hexagonal zirconium nickel silicide Zr2Ni3Si [P63/mmc] / r2SCAN+rVV10 / formation energy -0.65 eV/atom
cubic samarium bismuth nitride Sm3BiN [Pm-3m] / DFT (PBEsol) / formation energy -1.00 eV/atom
orthorhombic Ba-Pd-Ag-Pb compound BaPdAgPb2 [Cmce], treated as non-magnetic / r2SCAN meta-GGA / atomic volume 27.3 A^3/atom
tetragonal lithium copper oxide LiCuO [I4/mmm] / r2SCAN+rVV10 / formation energy -1.31 eV/atom [expt.: formation enthalpy = -391.9 kJ/mol (powder, 298 K, oxide melt drop solution calorimetry)]
Y3Ga4 [Immm] / DFT (PBE) / volumetric mass density 5.64 g/cm3 / formation energy with respect to competing phases 8 meV/atom / cohesive energy E_c 3.96 eV/atom / DOS at the Fermi level 0.75 per eV per atom
tetragonal tungsten osmium boride W2OsB2 [P4/mbm] / r2SCAN meta-GGA / magnetization M 0.00 Bohr magnetons per atom
rhombohedral NaCo(CO3)2 [R-3], treated as non-magnetic / r2SCAN meta-GGA / atomic volume 9.6 A^3/atom
trigonal calcium magnesium arsenide CaMg2As2 [P-3m1] / r2SCAN meta-GGA / volumetric mass density 3.40 g/cm3 / cohesive energy E_c 3.39 eV/atom [expt.: density = 3.4 g/cm³ (Al2CaSi2 type, X-ray density)]
cubic silver nickel oxide Ag2NiO4 [Fd-3m] / a learned potential, which relaxed it where DFT didn't / volume after relaxation with a machine-learning potential only 11.77 A^3/atom / formation energy from geometry optimization with a machine learning interatomic potential alone -0.092 eV/atom / ΔE_hull from MLFF-only structural relaxation 364 meV/atom
LiYMgPt [F-43m] / r2SCAN meta-GGA / magnetization M 0.00 Bohr magnetons per atom
monoclinic titanium boride Ti2B5 [C2/m] / DFT (PBE) / volumetric mass density 4.28 g/cm3 / formation energy with respect to competing phases 45 meV/atom / cohesive energy E_c 6.84 eV/atom / DOS at the Fermi level 0.13 per eV per atom [expt.: Ti2B5 (hexagonal, P63/mmc): density = 4.63 g/cm³ (theoretical density)]
orthorhombic RbCrClF2 [Cmcm] / r2SCAN+U / atomic volume 22.1 A^3/atom
trigonal zinc iron gallium oxide Zn4FeGaO7 [P3m1] / r2SCAN+U / highest magnetic moment on any atom 3.72 Bohr magnetons / magnetization 0.00 T / lowest energy among non-FM spin configurations, referenced to FM -264 meV per magnetic atom
WSb2O6 [Fmm2] / optB86b-vdW / calculated direct band gap 2.19 eV [expt.: WSb2O6 (P-1): band gap = 2.42 eV (nanostructure, UV-vis absorption edge of a suspension)]
hexagonal praseodymium zinc arsenide PrZn3As3 [P63/mmc] / DFT (PBE) / volumetric mass density 5.85 g/cm3 / formation energy with respect to competing phases -8 meV/atom / DOS at the Fermi level 0.03 per eV per atom
monoclinic Co10AsO16 [P2/m] / r2SCAN+U / formation energy -1.25 eV/atom
tetragonal silver hexachlororhenate (Ag2ReCl6) [I4/m] / r2SCAN+rVV10 / magnetization M 0.00 Bohr magnetons per atom
rhombohedral Ni3Fe2GeO8 [R-3m] / r2SCAN+U / formation energy -1.58 eV/atom
tetragonal mercury manganese fluoride HgMnF4 [I41md] / r2SCAN meta-GGA / volumetric mass density 6.26 g/cm3 / formation energy with respect to competing phases 123 meV/atom / cohesive energy E_c 3.43 eV/atom
rhombohedral cobalt oxide Co7O12 [R3] / r2SCAN+rVV10 / formation energy -1.22 eV/atom
layered perovskite strontium orthotitanate / r2SCAN meta-GGA / shear modulus G 82 GPa / Young's modulus E 207 GPa
BaCo2OS2 [Pmmn] / r2SCAN meta-GGA / volumetric mass density 4.57 g/cm3 / formation energy with respect to competing phases 4 meV/atom / cohesive energy E_c 4.76 eV/atom
monoclinic lithium copper chloride Li4CuCl5 [P2/m] / DFT (PBEsol) / atomic volume 16.8 A^3/atom
tetragonal calcium aluminum boride Ca3Al2B14 [I4/mmm], treated as non-magnetic / r2SCAN meta-GGA / formation energy -0.40 eV/atom
Rb3FeCl5 [I422] / r2SCAN+U+rVV10 (remark: the magnetic order is undecided) / highest magnetic moment on any atom 3.48 Bohr magnetons / magnetization 0.00 T / lowest energy among non-FM spin configurations, referenced to FM 0.0 meV per magnetic atom
Li5Co2Cr3O10 [P-1] / DFT (PBE) / calculated direct band gap 0.94 eV
hexagonal yttrium scandium nickel telluride Y3Sc3NiTe2 [P-62m] / DFT (PBE) / formation energy -0.75 eV/atom
monoclinic potassium copper gold chloride K2CuAuCl6 [P21] / r2SCAN+rVV10 / magnetization M 0.00 Bohr magnetons per atom
Co3O5 [C2/c], element: O / r2SCAN+U / main component V_zz of the oxygen EFG tensor -6.84 10²¹ V/m² / EFG asymmetry parameter η at O 0.37 / C_Q(¹⁷O) 4.23 MHz / highest ¹⁷O nuclear quadrupole resonance frequency 1.24 MHz
cubic manganese cobalt ruthenium antimonide MnCoRuSb [F-43m] / r2SCAN meta-GGA / formation energy -0.18 eV/atom
cubic cobalt ruthenium phosphide CoRuP [F-43m] / r2SCAN meta-GGA / volumetric mass density 8.35 g/cm3 / formation energy with respect to competing phases 90 meV/atom / cohesive energy E_c 5.20 eV/atom / DOS at the Fermi level 1.07 per eV per atom
tetragonal cesium tetrabromopalladate(II) (Cs2PdBr4) [P4/mmm] / HSE06 hybrid DFT / calculated E_gap 2.78 eV